At the PET-OMat-S+D3(BJ) (machine-learned potential) level, Br4Cs2I2Sn (I4/mmm) shows a shear modulus (VRH average) of 5.76 GPa, a polycrystalline Young's modulus (Hill) of 14.93 GPa, a single-crystal elastic constant C11 of 20.21 GPa, a single-crystal elastic constant C12 of 5.43 GPa, a single-crystal elastic constant C13 of 10.60 GPa and a single-crystal elastic constant C33 of 16.50 GPa.

At the HSE06 hybrid DFT level, calcite-type CMgO3 (under 15 GPa) shows a calculated band gap of 7.2 eV.

At the HSE06 hybrid DFT level, intermetallic HfFeIrTl (F-43m) shows a formation energy of 0.0 eV per atom.

According to DFT (PBEsol), intermetallic LaRhPt (Imma) has a formation energy of -0.9 eV per atom.

According to HSE06 hybrid DFT, CaZnP (calcium zinc phosphide) (C2/m) (+3% [010] uniaxial strain) (remark: without LO-TO splitting) has a highest optical phonon frequency at Γ of 283 cm-1.

According to r2SCAN meta-GGA, Ta3NbMo2C6 (P3m1) has a formation energy of -0.5 eV per atom.

According to DFT (PBEsol), antifluorite Ca2Ge (-0.75% biaxial strain parallel to (001)) has a ΔE vs. the undeformed cell of 1.003 meV/atom and a mean in-plane stress σ∥ (positive = tensile) of -0.710 GPa.

At the r2SCAN meta-GGA level, Cd4Hg2STe5 (P3m1) (+1% biaxial strain parallel to (0001)) shows a length of lattice vector a of 4.616 Å, a length of lattice vector c of 22.14 Å, a crystallographic density Dx of 6.182 g/cm^3, an average nearest-neighbor distance of 2.774 Å, a minimum first-shell coordination distance d_min of S of 2.542 Å and a longest S bond length in the first coordination shell of 2.731 Å.

According to r2SCAN meta-GGA, In3Pd3Pt3Sc2Zr (Imm2) has a crystallographic density Dx of 11.23 g/cm^3, an average nearest-neighbor distance of 2.823 Å, a length of lattice vector a of 4.638 Å, a unit cell dimension b of 13.92 Å, a length of lattice vector c of 6.552 Å and a mean interatomic distance between scandium and its 8 nearest neighbouring atoms of 2.846 Å.

At the HSE06 hybrid DFT level, CdZnSSe (Pmm2) shows a calculated band gap of 2.0 eV. As measured, Cd0.5Zn0.5S0.5Se0.5 (wurtzite, P63mc) has a band gap of 2.43 eV (film, 300 K, optical transmission).

At the PET-MAD-S 1.6 (machine-learned potential) level, Ti4MoWC4 (titanium molybdenum tungsten carbide) (Pm) (-0.75% biaxial strain parallel to (001)) shows a ΔE vs. the undeformed cell of 1.719 meV/atom and a mean in-plane stress σ∥ (positive = tensile) of -3.123 GPa.

According to HSE06 hybrid DFT, BrCdHO (P63mc) has a calculated Eg^dir of 2.876 eV.

At the r2SCAN+D3(BJ)-ATM level, Y3NbO7 (Cmcm) shows a formation energy of -3.7 eV per atom.

At the optB88-vdW level, Ba2CaH6 (barium calcium hydride) (Fm-3m) shows a me* of 0.39 m_e.

According to WC, intermetallic MgCd2Sn (P4/mmm) (remark: doubtful) has a mean magnitude of the group velocity on the Fermi surface of 10.83 10⁵ m/s.

At the r2SCAN+D3(BJ) level, Ca2AlF8 (calcium aluminum fluoride) (C2/m) (+4.5% [100]/[010] shear strain) shows a DOS near EF (about ±0.4 eV) of 1.049 states/eV per atom, a ΔE vs. the undeformed cell of 1.252 meV/atom and a σ_shear of 0.721 GPa.

According to PET-OMat-S (machine-learned potential), intermetallic Rh5Co (P4/mmm) (under 6 GPa) has an atomic volume of 13 Å³/atom.

According to r2SCAN meta-GGA, Ag2HgSSe3Si (Cm) has a lowest zone-center optical phonon frequency (negative if imaginary) of 19.57 cm-1.

According to r2SCAN+D3(BJ), MgHgZn3S5 (R3m) has a calculated Eg^dir of 1.394 eV.

According to r2SCAN meta-GGA, intermetallic Ba6Sr2MgCa3 (Imm2) has a lowest zone-center optical phonon frequency (negative if imaginary) of 22.76 cm-1.

At the PET-MAD-S 1.6 (machine-learned potential) level, Al5C3N (P63mc) (+3% biaxial strain parallel to (10-10)) shows a ΔE vs. the undeformed cell of 21.14 meV/atom and a mean in-plane stress σ∥ (positive = tensile) of 9.608 GPa.

At the DFT (PBEsol) level, VGa3 (I4/mmm) shows an atomic volume of 14 Å³/atom.

At the HSE06 hybrid DFT level, Mn3Si (manganese silicide) (Pm-3m) shows a calculated band gap of 0.0 eV. Experimentally, Mn3Si (Fm-3m) has a band gap of 0 eV (a metal, no gap).

According to DFT (PBEsol), Fr4ZnAs2 (R-3m) (on the lattice of Fr4ZnP2) has a lowest zone-center optical phonon frequency (negative if imaginary) of 22.64 cm-1.